orthorhombic Zn₅Au₆Mg [#71] by SevenNet-l3i5 (machine-learned potential) (remark: doubtful: it relaxed to a cell whose proportions differ from the given one's by over 8%) → volume per atom 16.5 Å³ per atom
orthorhombic Pt₃Ni₂Ru [#38] by r2SCAN meta-GGA → volume per atom 13.7 Å³ per atom
monoclinic Tl₃Rb₃Cl₂Br₄ [#8] by HSE06 hybrid DFT → volume per atom 38.7 Å³ per atom
monoclinic AlVTa₂Nb₂ [#12] by r2SCAN meta-GGA → volume per atom 17.1 Å³ per atom
Ge5Si [P21/m] by MACE-MPA-0 (machine-learned potential) → volume per atom 22.8 Å³ per atom
triclinic BiSn₂Zn₂AsSb₂ [#1] by PET-OMAD-S (machine-learned potential) → volume per atom 30.0 Å³ per atom
AgGaP2Se6 [P-31c] by r2SCAN+D3(BJ) → volume per atom 23.4 Å³ per atom [expt.: volume = 23.44 Å³/atom (diffraction)]
tetragonal barium metatitanate [#99] by rigid-ion Morse (force field) (remark: doubtful) → volume per atom 12.8 Å³ per atom [expt.: volume = 12.85 Å³/atom (diffraction)]
tetragonal CrW₄V₅ [#123] by r2SCAN meta-GGA → volume per atom 14.0 Å³ per atom
trigonal ordered Mg₀.₅Cd₁.₅Cu₃Si [#156] by MACE-MPA-0 (machine-learned potential) → volume per atom 14.9 Å³ per atom
orthorhombic ordered Cs₀.₅K₀.₅PbBr₃ [#38] by r2SCAN+D3(BJ) → volume per atom 35.7 Å³ per atom
monoclinic Al₈Pt₄RhIr [#10] by DFT (PBEsol) → volume per atom 15.0 Å³ per atom
hexagonal Al₃CuIn₃Ge₂ [#189] by HSE06 hybrid DFT → volume per atom 19.5 Å³ per atom
monoclinic ordered Al₀.₅In₀.₂₅Ga₀.₂₅Se₀.₅S₀.₅ [#8] by rev-vdW-DF2 → volume per atom 23.9 Å³ per atom
tetragonal PdTiPt₂SiGe [#99] by r2SCAN meta-GGA → volume per atom 15.7 Å³ per atom
hexagonal Pd₄LaCaGe₂ [#187] by r2SCAN meta-GGA → volume per atom 20.1 Å³ per atom
YZn2Al2 [Fmmm] by HSE06 hybrid DFT → volume per atom 18.5 Å³ per atom
orthorhombic Ga₄PtY [#63] by DFT (PBEsol) → volume per atom 17.8 Å³ per atom
monoclinic NiRhV₄Ta₂ [#6] by r2SCAN meta-GGA → volume per atom 14.2 Å³ per atom
cubic Al₄Cu₄La₃ [#217] by DFT (PBEsol) → volume per atom 19.9 Å³ per atom
U2MoWN8 [I4/mmm] by HSEsol → volume per atom 10.5 Å³ per atom
orthorhombic Ni₅FeMnCr [#71] by SOGGA (remark: doubtful) → volume per atom 10.7 Å³ per atom
2H-BaNiO3 [P63/mmc] by DFT (PBEsol) → volume per atom 12.9 Å³ per atom [expt.: volume = 13.20 Å³/atom (diffraction)]
CdPbTa2O7 [Imma] by r2SCAN meta-GGA → volume per atom 13.4 Å³ per atom